{"compound": "silicon monoselenide", "space_group": "Cmc2_1, orthorhombic", "method": "vdW-DF-cx", "calculated VBM–CBM gap [eV]": 1.0}
{"compound": "ScAlSe3", "space_group": "Pnma", "method": "r²SCAN", "calculated VBM–CBM gap [eV]": 2.0}
{"compound": "GaIn2N3", "space_group": "P6_1, hexagonal", "method": "G0W0 with spin-orbit coupling", "calculated VBM–CBM gap [eV]": 1.3}
{"compound": "CsTbTeCl2", "space_group": "P4/mbm", "method": "HSE", "remark": "4f levels left out", "calculated VBM–CBM gap [eV]": 2.4}
{"compound": "PdIn7V7O32S", "space_group": "P1, triclinic", "method": "r²SCANh", "calculated VBM–CBM gap [eV]": 2.1}
{"compound": "CaNdAlTiO6", "space_group": "Pc", "method": "r²SCAN", "remark": "4f levels left out", "calculated VBM–CBM gap [eV]": 3.7}
{"compound": "YTlS2", "space_group": "R-3m, rhombohedral", "method": "HSE", "calculated VBM–CBM gap [eV]": 2.0}
{"compound": "Sm6WO12", "space_group": "R-3", "method": "HSE", "remark": "4f levels left out", "calculated VBM–CBM gap [eV]": 4.5}
{"compound": "Na4Sn3GeP4", "space_group": "P3m1", "method": "HSE", "calculated VBM–CBM gap [eV]": 1.0}
{"compound": "In2BaSiSe2S4", "space_group": "P1, triclinic", "method": "HSE06+D3", "calculated VBM–CBM gap [eV]": 3.0}
{"compound": "GaCu2Y3", "space_group": "P-3m1, trigonal", "method": "r²SCAN", "calculated VBM–CBM gap [eV]": 0.0}
{"compound": "ordered Na0.5Li0.5ScTe2", "space_group": "P3m1, trigonal", "method": "HSE", "calculated VBM–CBM gap [eV]": 0.5}
{"compound": "RhSiTe", "space_group": "P2_1/c, monoclinic", "method": "r²SCAN+rVV10", "calculated VBM–CBM gap [eV]": 0.7}
{"compound": "BiAs", "space_group": "R3", "method": "r²SCAN+D4", "calculated VBM–CBM gap [eV]": 0.0}
{"compound": "Ag8In8SbTe7S7At", "space_group": "P1", "method": "HSEsol", "calculated VBM–CBM gap [eV]": 0.8}
{"compound": "ordered Ba0.2Sr0.8O", "space_group": "C2/m, monoclinic", "method": "HSE", "calculated VBM–CBM gap [eV]": 4.4}
{"compound": "BiLiSe2", "space_group": "R-3m, rhombohedral", "method": "G0W0 with spin-orbit coupling", "calculated VBM–CBM gap [eV]": 1.0}
{"compound": "Cs7AsTe2", "space_group": "P6_3/mmc, hexagonal", "method": "HSE", "calculated VBM–CBM gap [eV]": 0.8}
{"compound": "Al2OSe2", "space_group": "R-3m, rhombohedral", "method": "HSE", "calculated VBM–CBM gap [eV]": 4.3}
{"compound": "tin(IV) pyrophosphate", "space_group": "P6_3/m, hexagonal", "method": "r²SCAN+rVV10", "calculated VBM–CBM gap [eV]": 5.1}
{"compound": "SrCaTiGeO6", "space_group": "I-4", "method": "HSE", "calculated VBM–CBM gap [eV]": 4.6}
{"compound": "Tm2TiO5", "space_group": "Pnma", "method": "r²SCAN", "remark": "4f levels left out", "calculated VBM–CBM gap [eV]": 3.9}
{"compound": "Au17GaAl18S36", "space_group": "P-6m2", "method": "B3LYP", "calculated VBM–CBM gap [eV]": 2.0}
{"compound": "ordered Zr0.5Ti0.5Si2", "space_group": "Amm2, orthorhombic", "method": "r²SCAN", "calculated VBM–CBM gap [eV]": 0.0}
{"compound": "OsGe", "space_group": "P2_13, cubic", "method": "HSE", "calculated VBM–CBM gap [eV]": 0.9}
{"compound": "Hg2Rh4Mg5", "space_group": "R-3m, rhombohedral", "method": "r²SCAN", "calculated VBM–CBM gap [eV]": 0.0}
{"compound": "Zn16Si16PN31", "space_group": "P1, triclinic", "method": "r²SCANh", "calculated VBM–CBM gap [eV]": 3.9}
{"compound": "Sn2Zn6Ti9N6", "space_group": "P-1, triclinic", "method": "r²SCAN", "calculated VBM–CBM gap [eV]": 0.0}
{"compound": "Hf7ScN10", "space_group": "P1, triclinic", "method": "r²SCAN", "calculated VBM–CBM gap [eV]": 0.0}
{"compound": "CaCu5-type SrCu5", "space_group": "P6/mmm", "method": "r²SCAN", "calculated VBM–CBM gap [eV]": 0.0}
{"compound": "VMg2N3", "space_group": "P-1, triclinic", "method": "r²SCAN", "calculated VBM–CBM gap [eV]": 1.2}
{"compound": "silver chromate", "space_group": "Pnma, orthorhombic", "measured": "band gap 1.82 eV (orthorhombic, powder, UV-vis diffuse reflectance)", "method": "HSE", "calculated VBM–CBM gap [eV]": 2.9}